1. In<sub>3</sub>N<sub>2</sub>P (P3m1): r2SCAN density of states within about 0.4 eV of the Fermi energy 0.065 states/eV per atom
2. Pd5Cu4 (I4/mmm), (101) surface, 13.4 Å film: PBEsol specific surface energy 1.89 J/m^2
3. Mg3HfTi2N6 (C2/m), (010) surface, 13.8 Å film: HSE06 calculated lowest direct band-gap energy E<sub>dir</sub> 1.718 eV
4. Cu2Cr3SbSe8 (R-3m): r2SCAN density of states within about 0.4 eV of the Fermi energy 0.291 states/eV per atom, spin polarization near E<sub>F</sub> 18.80 %, maximum site-projected spin moment 3.017 μ_B
5. K<sub>4</sub>In<sub>3</sub>GaS<sub>8</sub> (P1): MACE-MPA-0 (machine-learned potential) G<sub>H</sub> 12.95 GPa, aggregate Young's modulus Y (VRH) 32.98 GPa, maximum zone-centre vibrational frequency of the computational cell 354.2 cm^-1, energy relative to the composition-weighted average of KInS<sub>2</sub> and KGaS<sub>2</sub> in their Pna21 forms 0.953 meV per atom, isotropic Poisson ratio (VRH) 0.273, polycrystalline longitudinal sound velocity 3.749 km s⁻¹
6. Ni2AuAgSn4 (C2/m), (010) surface, 8.2 Å film: LDA electron work function 4.62 eV
7. Li2ZrO3 (Cmmm), (100) surface, 8.4 Å film: r2SCAN+rVV10 calculated lowest direct band-gap energy E<sub>dir</sub> 4.859 eV [observed: bulk Li2ZrO3 (C2/c): smallest direct gap = 5.5 eV (powder, UV-vis diffuse reflectance)]
8. PtTe<sub>2</sub> (P-3m1): r2SCAN density of states within about 0.4 eV of the Fermi energy 0.370 states/eV per atom
9. LaCuO<sub>3</sub> (Ama2), Zr-for-La substitution (ZrLa), 1 out of 8: BEEF-vdW net spin magnetisation per cell 0.999 μ_B, maximum site-projected spin moment 0.160 μ_B
10. Ti<sub>2</sub>RhC (R-3m): HSE12 calculated band gap 0.00 eV
11. K<sub>5</sub>AuI<sub>4</sub> (I4/mmm), (100) facet, 9.8 Å slab: HSEsol electron affinity χ 1.95 eV
12. LaAu2 (Imma), (110) surface, 5.9 Å film: r2SCAN specific surface energy 1.04 J/m^2